GGA-PBEsol predicts that Mg-site Mn in MgGd₃O (R3̄m) (substitution level 1/6) has a N(E) within ~0.4 eV of E_F of 1.218 states/eV per atom, a spin polarisation near the Fermi level of -1.68 %, a total spin moment m_s of the cell of 3.569 μ_B and a highest spin magnetic moment among all atomic sites of 6.973 μ_B.

HSE06 hybrid DFT predicts that MgPt₂Si₂(010) (C2/m) (3.4 Å slab) has a computed bandgap energy of 0.0 eV.

HSE06+D3(BJ) predicts that Bi-site Lu in skippenite (Bi₂Se₂Te) (substitution level 1/14) has a computed widest gap in the density of states around E_F of 1.410 eV and a computed energy of the lowest unoccupied state relative to the highest occupied state of 1.410 eV. Measurements on undoped Bi2Se2Te (alloy, R-3m) find a band gap of 0.25 eV (ARPES at 10-80 K).

GGA-PBEsol gives Na₁₀AsPO₈Te₂ (P4̄m2) a formation energy per atom of -1.7 eV/atom.